First-principles data

1. RhSn2 in I4/mcm: DFT-r2SCAN electronic density of states near the Fermi level (within about 0.4 eV) 0.371 states/eV per atom
2. ZnNiLa$_2$ in No. 38, (001)-plane biaxial strain: -1.5%: MS0 electronic density of states near the Fermi level (within about 0.2 eV) 0.929 states/eV per atom, mean Fermi velocity ⟨v$_F$⟩ 2.470 10⁵ m/s
3. GaSnNaF$_6$ in No. 149: PET-MAD-S 1.6 (machine-learned potential) K$_0$ 57 GPa
4. AgBaSb in No. 194: DFT-HSE06 (remark: doubtful: differences from other cells or methods may come from unequal k-meshes, smearings or other settings) computed VBM–CBM gap 0.60 eV
5. Hf3NbNi2 in Fmm2: PET-OMat-S (machine-learned potential) atomic volume 17.3 Å3/atom
6. CaMgGa2 in Fm-3m: DFT-r2SCAN atomic volume 21.1 Å3/atom
7. Al$_3$GaAsSb$_3$ in No. 156: PBEsol+D3(BJ) K$_0$ 60 GPa
8. 4H-zinc sulfide, -2.4% [11$\bar{2}$0] uniaxial strain: HSE06+BSE n at 589 nm including e–h interaction 2.562 [measured: unstrained ZnS (phase not stated): refractive index 2.3 (visible spectrum)]
9. Ca$_3$SrSiGeO$_8$ in No. 5: HISS shear modulus (VRH average) 45.14 GPa, Young's modulus (Voigt–Reuss–Hill average) 118.0 GPa, highest Gamma-point phonon wavenumber of the calculated cell 932.9 cm-1, alloy formation enthalpy from the F222 parent compounds Sr$_4$SiGeO$_8$ and Ca$_4$SiGeO$_8$ 4.262 meV per atom, Poisson's ratio (Voigt–Reuss–Hill average) 0.308, speed of sound (longitudinal, polycrystalline) 6.605 km s⁻¹
10. SrCaZnN2 in I4mm: N12-SX computed VBM–CBM gap 1.78 eV
11. cubic dicalcium silicide: RPA@r2SCAN ΔE$_f$ -0.48 eV per atom [measured: Ca2Si (Pnma): formation enthalpy -168 kJ/mol (powder, 298 K, Knudsen effusion mass spectrometry and microbalance)]
12. ScTiW4 in F-43m: r2SCAN+rVV10 atomic volume 17.6 Å3/atom